Task: estimate the DFT (PBEsol) result for neutral Li in an interstitial position (Li_i) in cubic Ag2O (space group Pn-3m, no. 224) (supercell size: 24 atoms, chemical potential limit: Ag-rich).
Answer: formation energy -1.26 eV

Task: estimate the DFT (PBE) result for Na substituting for K (Na_K) in K2LiAgS2 (space group P-4m2, no. 115) (substituted fraction x = 1/8).
Answer: lattice constant a 4.322 Å, lattice constant c 7.387 Å, mean distance from the doped site to its 9 nearest neighbours 3.129 Å and change in volume per atom -1.486 %

Task: estimate the vdW-DF-cx result for a sheet of Hg2PI (space group R3m) (1 layer).
Answer: density of states within about 0.2 eV of the Fermi level 0.034 states/eV per atom

Task: estimate the DFT (PBE) result for a (100) slab of W4Re (space group C2/m, no. 12) (film thickness 6.5 Å).
Answer: surface energy 3.64 J/m²

Task: estimate the DFT (PBE) result for a neutral N vacancy (next to 1 Mg and 3 Sn) in MgSnN2 (space group P3m1) (under -2% of biaxial strain in the (0001) plane, 36-atom cell).
Answer: computed widest gap near the Fermi level 0.207 eV and computed gap between filled and empty levels 0.000 eV
Experiment gives undoped MgSnN2 (alloy, Fm-3m) a band gap of 2.3 eV.

Task: estimate the DFT (r2SCAN) result for a sheet of AlGaTeSe (remark: doubtful: the cell and its end members may not have kept one structure).
Answer: energy of mixing from Al2TeSe and Ga2TeSe as such sheets -6.332 meV/atom

Task: estimate the PBE+D3(BJ) result for a sheet of Ti4S4TeSe3 (space group P3m1) (2 layers).
Answer: mean distance to the nearest neighbour 2.464 Å, height between the outermost atoms 9.214 Å and mean spacing of the layers 5.926 Å

Q: What does DFT (PBE) give for Mg3Cd2Be3S8 (space group Cmm2, no. 35) (remark: doubtful: it includes the strain energy of another functional's geometry)?
A: The formation energy is -1.03 eV per atom.

Q: What does DFT (r2SCAN) give for Ca2ZrTiO6 (space group Fm-3m, no. 225)?
A: The mean electron effective mass is 0.62 electron masses.

Task: estimate the DFT (PBE) result for a neutral Al vacancy (V_Al) in LaYAl2O6 (space group R32, no. 155) (supercell size: 40 atoms).
Answer: net spin moment of the cell 3 μB and largest spin moment on one atom 0.398 μB

Task: estimate the DFT (r2SCAN) result for neutral Ga on the Pd site (Ga_Pd) in Pd3Ga7 (space group Im-3m, no. 229) (supercell size: 40 atoms).
Answer: mean outward shift of the defect site's first shell of neighbours 0.095 Å and largest shift of a host atom 0.188 Å

Q: What does DFT (r2SCAN) give for Al substituting for Si (Al_Si) (site 1 of 8) in TaNbSi4 (space group P2, no. 3) (doped with 8.33% aluminum)?
A: The density of states within about 0.4 eV of the Fermi level is 0.274 states/eV per atom.

Task: estimate the PET-OMAD-S+D3(BJ) (machine-learned potential) result for a (001) slab of cubic RbBH4 (space group F-43m, no. 216) (film thickness 10.4 Å).
Answer: surface energy 0.23 J/m²

Q: What does PBE+D2 give for Zr2FeB2 (space group P4/mbm, no. 127) (remark: doubtful: it includes the strain energy of another functional's geometry)?
A: The formation energy is -0.56 eV per atom.

Task: estimate the DFT (PBE) result for the (010) surface of Nb2AsP (space group Imm2) (6.8 Å film) (remark: doubtful: it includes the strain energy of another functional's geometry).
Answer: surface energy 2.42 J/m²

Task: estimate the DFT (PBEsol) result for a neutral Nb vacancy (V_Nb) in ferroelectric LiNbO3 (space group R3c, no. 161) (supercell size: 40 atoms).
Answer: mean outward shift of the defect site's first shell of neighbours 0.311 Å and largest shift of a host atom 0.640 Å

Task: estimate the DFT (PBE) result for Bi substituting for Si (Bi_Si) (next to 3 Ni and 6 Pd) in Pd3Ni3GeSi2 (space group P3, no. 143) (substituted fraction x = 1/6).
Answer: substitution energy 2.45 eV

Q: What does revPBE+D3(BJ) give for Na4Bi3SbSe8 (space group R-3m, no. 166)?
A: The computed band gap is 1.17 eV.

Q: What does DFT (PBEsol) give for a (10-10) thin film of GaSb (≈11 Å thick, Sb → P substitution at the outermost Sb sites)?
A: The computed band gap is 0.36 eV.

Task: estimate the DFT (PBE) result for a neutral Ir interstitial in fcc Ir (space group Fm-3m) (27-atom cell, from the pure elements).
Answer: formation energy 10.86 eV

Q: What does DFT (PBEsol) give for a (100) slab of HfZrO4 (space group P21, no. 4) (film thickness 5.0 Å)?
A: The ionization potential is 7.25 eV.

Task: estimate the DFT (LDA) result for CuAgAl2S2Se2 (space group P1, no. 1).
Answer: formation energy -0.75 eV per atom

Task: estimate the DFT (PBEsol) result for a (11-20) slab of Pb3Cd2SeTe4 (space group R-3m, no. 166) (film thickness 8.8 Å).
Answer: surface energy 0.29 J/m²

Task: estimate the DFT (PBE) result for a neutral Se vacancy (V_Se) in B1 LaSe (supercell size: 32 atoms, chemical potential limit: Se-rich).
Answer: formation energy 4.40 eV